Computed values

Crystal & Symmetry & System & Method & Remark & Result & measured \\
\hline
LiMg₂Mn₃O₈ & R3m & at 15 GPa & DFT (r2SCAN) & - & density of states N(E) averaged over approximately EF ± 0.4 eV 0.177 states/eV per atom; spin polarization near EF -87.30 %; largest local spin magnetic moment μ_spin 2.505 Bohr magnetons & - \\
rocksalt tantalum carbide & Fm3̄m & - & DFT (PBEsol) & - & density of states N(E) averaged over approximately EF ± 0.2 eV 0.311 states/eV per atom; average Fermi velocity 9.659 10⁵ m/s & - \\
Li₂PdAl & F4̄3m & - & revPBE & - & computed band gap 0.00 eV & - \\
Co₄HfTiGe₄ & Cmmm & - & DFT (PBEsol) & - & atomic volume 13.8 Å3/atom & - \\
zirconium silicate (ZrSiO₄) & C2 & at 4 GPa & vdW-DF-cx & - & computed band gap 4.52 eV & ZrSiO4 (I41/amd) at ambient pressure: band gap 7.1 eV (estimate from synchrotron-excited luminescence spectra) \\
Ni3In3Sb2 & Pmm2 & - & DFT (PBE) & - & density of states N(E) averaged over approximately EF ± 0.2 eV 0.629 states/eV per atom & - \\
wurtzite cadmium telluride & - & -1% biaxial strain in the (0001) plane & PBE0@PBE & - & computed band gap 2.20 eV & CdTe (P63mc): band gap 1.47 eV (film, UV-Vis absorption) \\
cuprous oxide (Cu₂O) & Pn3̄m & - & LDA+U & - & minimum optical phonon frequency ω_min at the Γ point (imaginary modes negative) 74.07 cm^-1 & - \\
Ti₃Co₃SnSi₂ & P6̄2m & - & MACE-MPA-0 (machine-learned potential) & without LO-TO splitting & ω_max(Γ) 392 cm^-1 & - \\
cristobalite-type BPO4 & I-4 & -0.5% uniaxial strain along [110] & DFT (r2SCAN) & - & static relative permittivity 4.8 & - \\
TaVSe₅ & Pmc2₁ & - & DFT-LDA & - & magnetization M 0.11 μ_B/atom & - \\
Pb₈S₃Se₃Te₂ & Pm & - & SevenNet-0 (machine-learned potential) & doubtful: it includes the strain energy of another functional's geometry & ΔEf -0.50 eV/atom & - \\